Task: estimate the PBEsol result for CaCo2Ge2 [I4/mmm].
Answer: calculated density 6.432 g/cm³, mean nearest-neighbour distance 2.459 Å, unit cell dimension a 3.916 Å, c-axis lattice parameter 10.21 Å and average nearest-neighbor distance at the 16-coordinate Ca site 3.146 Å
Experiment gives it a = 4, c = 10.33 Å.

Q: What does PBEsol give for HfSnO₄ [I4₁/a, no. 88]?
A: The calculated density is 8.940 g/cm³, the mean nearest-neighbour distance is 2.011 Å, the unit cell dimension a is 5.059 Å, the c-axis lattice parameter is 10.48 Å and the average nearest-neighbor distance at the 4-coordinate Sn site is 1.991 Å.

Task: estimate the PBEsol result for Ag [Fm-3m].
Answer: calculated density 10.79 g/cm³, mean nearest-neighbour distance 2.864 Å, unit cell dimension a 4.050 Å and average nearest-neighbor distance at the 12-coordinate Ag site 2.864 Å
Measurements on it find a density of 10.5 g/cm³ (cubic close-packed) and a = 4.08 Å.

Q: What does PBEsol give for Cu6FeGeS8 [F-43m] (-1.6% biaxial strain in the (001) plane)?
A: The calculated density is 4.621 g/cm³, the mean nearest-neighbour distance is 2.220 Å, the minimum first-shell coordination distance d_min of Fe is 2.171 Å, the d_max from Fe to its first coordination shell is 2.171 Å and the out-of-plane strain ε_⊥ for the (001) orientation is 2.292 %.

Q: What does rev-vdW-DF2 give for PtOSe [P3m1, no. 156]?
A: The calculated density is 10.65 g/cm³, the mean nearest-neighbour distance is 2.297 Å, the unit cell dimension a is 3.475 Å, the c-axis lattice parameter is 4.327 Å and the average nearest-neighbor distance at the 6-coordinate Se site is 2.619 Å.

Task: estimate the PBE result for RbSbP2 [Fd-3m].
Answer: calculated density 2.360 g/cm³, mean nearest-neighbour distance 3.056 Å, unit cell dimension a 11.49 Å and average nearest-neighbor distance at the 20-coordinate Rb site 4.847 Å

Q: What does PBE give for Ti₃Sb [Pm-3n, no. 223] (-0.8% uniaxial strain along [001])?
A: The calculated density is 6.227 g/cm³, the mean nearest-neighbour distance is 2.674 Å, the minimum first-shell coordination distance d_min of Sb is 2.902 Å, the d_max from Sb to its first coordination shell is 2.921 Å and the mean lateral strain ε_lat is 0.229 %.

Task: estimate the PBEsol result for Cd₂ReC₂ [Imm2, no. 44].
Answer: calculated density 7.918 g/cm³, mean nearest-neighbour distance 2.136 Å, unit cell dimension a 2.911 Å, b 8.533 Å, c-axis lattice parameter 7.345 Å and average nearest-neighbor distance at the 4-coordinate Re site 2.035 Å

Task: estimate the PBE result for Ca₂NH [P-3m1, no. 164].
Answer: calculated density 2.399 g/cm³, mean nearest-neighbour distance 2.477 Å, unit cell dimension a 3.511 Å, c-axis lattice parameter 6.171 Å and average nearest-neighbor distance at the 6-coordinate H site 2.713 Å

Q: What does PBEsol give for Ir₂Pd₂GeSi₃ [Pm, no. 6]?
A: The calculated density is 10.60 g/cm³, the mean nearest-neighbour distance is 2.422 Å, the unit cell dimension a is 5.461 Å, the b is 3.542 Å, the c-axis lattice parameter is 6.108 Å and the conventional unit cell angle β is 90.59 °.

Task: estimate the PBE result for Na2Zn [I4/mcm].
Answer: calculated density 2.260 g/cm³, mean nearest-neighbour distance 3.051 Å, unit cell dimension a 7.670 Å, c-axis lattice parameter 5.564 Å and average nearest-neighbor distance at the 10-coordinate Zn site 3.105 Å

Task: estimate the PBE result for Sc₂InGaO₆ [R3, no. 146] (R3 order with 23% unlike pairs).
Answer: calculated density 5.210 g/cm³, mean nearest-neighbour distance 2.041 Å, unit cell dimension a 5.345 Å and c-axis lattice parameter 28.64 Å

Q: What does PBEsol give for TaWO₄ [Cmmm, no. 65]?
A: The calculated density is 10.45 g/cm³, the mean nearest-neighbour distance is 1.992 Å, the unit cell dimension a is 7.008 Å, the b is 7.053 Å, the c-axis lattice parameter is 2.756 Å and the average nearest-neighbor distance at the 6-coordinate Ta site is 2.045 Å.

Task: estimate the PBEsol result for LaPt2GeSn [Pmm2].
Answer: calculated density 11.58 g/cm³, mean nearest-neighbour distance 2.704 Å, unit cell dimension a 4.459 Å, b 4.467 Å, c-axis lattice parameter 10.37 Å and average distance from the Sn site to the atoms in its nearest-neighbour shell 2.628 Å

Task: estimate the PBE result for NaGdGa₆ [P4/mmm, no. 123].
Answer: calculated density 6.270 g/cm³, mean nearest-neighbour distance 3.012 Å, unit cell dimension a 4.296 Å, c-axis lattice parameter 8.590 Å and average nearest-neighbor distance at the 12-coordinate Gd site 3.060 Å

Task: estimate the PBE result for zinc blende SnC [F-43m, no. 216].
Answer: calculated density 6.593 g/cm³, mean nearest-neighbour distance 2.203 Å, unit cell dimension a 5.088 Å and average nearest-neighbor distance at the 4-coordinate Sn site 2.203 Å

Q: What does PBE give for ZnSe?
A: The calculated density is 5.091 g/cm³, the mean nearest-neighbour distance is 2.482 Å, the unit cell dimension a is 5.732 Å and the average nearest-neighbor distance at the 4-coordinate Se site is 2.482 Å.
Measurements on it find a density of 5.2 g/cm³ and a = 5.67 Å (zincblende, 300 K).

Q: What does LDA give for YAg₃C [Pm-3m, no. 221]?
A: The calculated density is 8.609 g/cm³, the mean nearest-neighbour distance is 2.351 Å, the unit cell dimension a is 4.342 Å and the average nearest-neighbor distance at the 12-coordinate Y site is 3.071 Å.

Q: What does PBEsol give for Fe₃CoPd₂ [P3m1, no. 156]?
A: The calculated density is 9.712 g/cm³, the mean nearest-neighbour distance is 2.520 Å, the unit cell dimension a is 2.630 Å, the c-axis lattice parameter is 12.54 Å and the average nearest-neighbor distance at the 12-coordinate Pd site is 2.675 Å.

Q: What does PBEsol give for Cd₂SeTe [P3m1, no. 156]?
A: The calculated density is 5.745 g/cm³, the mean nearest-neighbour distance is 2.683 Å, the unit cell dimension a is 4.447 Å, the c-axis lattice parameter is 7.280 Å and the shortest Cd nearest-neighbor distance is 2.637 Å.

Q: What does PBE+D3(BJ) give for VOClBr [Imm2, no. 44]?
A: The calculated density is 3.877 g/cm³, the mean nearest-neighbour distance is 2.133 Å, the unit cell dimension a is 3.547 Å, the b is 3.598 Å, the c-axis lattice parameter is 12.23 Å and the average nearest-neighbor distance at the 2-coordinate O site is 1.799 Å.

Q: What does LDA give for Sr₂LaNbO₆ [Amm2, no. 38]?
A: The calculated density is 4.996 g/cm³, the mean nearest-neighbour distance is 2.071 Å, the unit cell dimension a is 8.052 Å, the b is 6.226 Å, the c-axis lattice parameter is 6.669 Å and the average nearest-neighbor distance at the 6-coordinate La site is 2.329 Å.

Task: estimate the LDA result for Hf4AlGeC2 [P-6m2].
Answer: calculated density 11.17 g/cm³, mean nearest-neighbour distance 2.400 Å, unit cell dimension a 3.231 Å, c-axis lattice parameter 13.77 Å and average nearest-neighbor distance at the 3-coordinate Hf site 2.237 Å

Q: What does PBEsol give for NaHP₂O₆ [R32, no. 155]?
A: The calculated density is 4.117 g/cm³, the mean nearest-neighbour distance is 1.720 Å, the unit cell dimension a is 4.624 Å, the c-axis lattice parameter is 11.89 Å and the average nearest-neighbor distance at the 3-coordinate Na site is 1.992 Å.